Calculated properties

Calculations on Pd8Ge (space group I4/mmm, No. 139) with r2SCAN+rVV10 yield a formation enthalpy of -0.17 eV per atom.
With r2SCAN+rVV10, we obtain for CuMg2InSe4 (space group I-42m) a formation enthalpy of -0.98 eV per atom.
With r2SCAN meta-GGA, we obtain for EuGd3S4 (space group Pmmm, No. 47) a formation enthalpy of -2.31 eV per atom.
With r2SCAN meta-GGA, we obtain for PrHfF7 (space group P2_1, No. 4) a formation enthalpy of -4.21 eV per atom.
Calculations on In4Sn3O12 (space group P-1, No. 2) with HSE06 hybrid DFT yield a formation enthalpy of -1.61 eV per atom.
With DFT (PBEsol), we obtain for Sr3Cu2Si3 (space group Amm2, No. 38) a formation enthalpy of -0.28 eV per atom.
Calculations on ThSbTe (space group P4/nmm, No. 129) with r2SCAN+rVV10 yield a formation enthalpy of -1.23 eV per atom.
With r2SCAN meta-GGA, we obtain for Rb2ZnCl4 (space group Pnma, No. 62) a formation enthalpy of -1.94 eV per atom.
Calculations on Ba2CaIrO6 (space group Fm-3m, No. 225) with r2SCAN meta-GGA yield a formation enthalpy of -2.40 eV per atom.
Calculations on Ca3ZnO4 (space group P4/mmm) with r2SCAN+rVV10 yield a formation enthalpy of -2.80 eV per atom.
Calculations on MoNiP (space group P-62m, No. 189) with r2SCAN meta-GGA yield a formation enthalpy of -0.58 eV per atom.
With HSE06 hybrid DFT, we obtain for Ba2La2O5 (space group P21/c) a formation enthalpy of -3.08 eV per atom.
Calculations on Al2TeSe2 (space group I41md) with rev-vdW-DF2 yield a formation enthalpy of -0.73 eV per atom.
Calculations on HfNiGa (space group P-62m, No. 189) with r2SCAN meta-GGA yield a formation enthalpy of -0.68 eV per atom.
With r2SCAN+rVV10, we obtain for MgPt7 (space group Fm-3m, No. 225) a formation enthalpy of -0.34 eV per atom. In the lab, it shows a formation enthalpy of -211.2 kJ/mol (powder, 298 K, solution calorimetry in liquid tin).
Calculations on HoMgSn (space group I4/mmm, No. 139) with r2SCAN meta-GGA yield a formation enthalpy of -0.65 eV per atom.
With HSE06 hybrid DFT, we obtain for GaAlTe2 (space group P-6m2, No. 187) a formation enthalpy of -0.48 eV per atom.
Calculations on Sc6OsO12 (space group R-3, No. 148) with r2SCAN meta-GGA yield a formation enthalpy of -3.28 eV per atom.
With r2SCAN+rVV10, we obtain for CaGa2Se4 (space group I-4, No. 82) a formation enthalpy of -1.12 eV per atom.
Calculations on Pr5Bi4Te (space group I4/m, No. 87) with rev-vdW-DF2 yield a formation enthalpy of -1.12 eV per atom.
With r2SCAN meta-GGA, we obtain for Sc4BS3 (space group Cmmm, No. 65) a formation enthalpy of -1.79 eV per atom.
Calculations on Nb3Mo5 (space group Im-3m, No. 229) with r2SCAN meta-GGA yield a formation enthalpy of -0.11 eV per atom.
Calculations on ScIrGe (space group P-62m, No. 189) with r2SCAN meta-GGA yield a formation enthalpy of -1.03 eV per atom.
Calculations on Ni3O(OH)4 (space group Pnma, No. 62) with r2SCANh yield a formation enthalpy of -1.24 eV per atom.
Calculations on In2Ti2O7 (space group Fd-3m) with HSE06 hybrid DFT yield a formation enthalpy of -2.37 eV per atom.
Calculations on ScCu6Si2 (space group P-3m1, No. 164) with r2SCAN meta-GGA yield a formation enthalpy of -0.23 eV per atom.
Calculations on cristobalite-type BAsO4 with r2SCAN+rVV10 yield a formation enthalpy of -1.85 eV per atom.
With r2SCAN meta-GGA, we obtain for CaAg2Zn3 (space group P6/mmm) a formation enthalpy of -0.24 eV per atom.
With r2SCANh, we obtain for InGa3O6 (space group Cm, No. 8) a formation enthalpy of -1.95 eV per atom.
With r2SCAN meta-GGA, we obtain for LaNi2Si2 (space group C2/c, No. 15) a formation enthalpy of -0.78 eV per atom.
Calculations on Zn3V2O8 (space group Cmce) with HSE06 hybrid DFT yield a formation enthalpy of -2.02 eV per atom.
Calculations on AgZn2BO4 (space group Pmn21) (no spin) with r2SCANh yield a formation enthalpy of -1.67 eV per atom.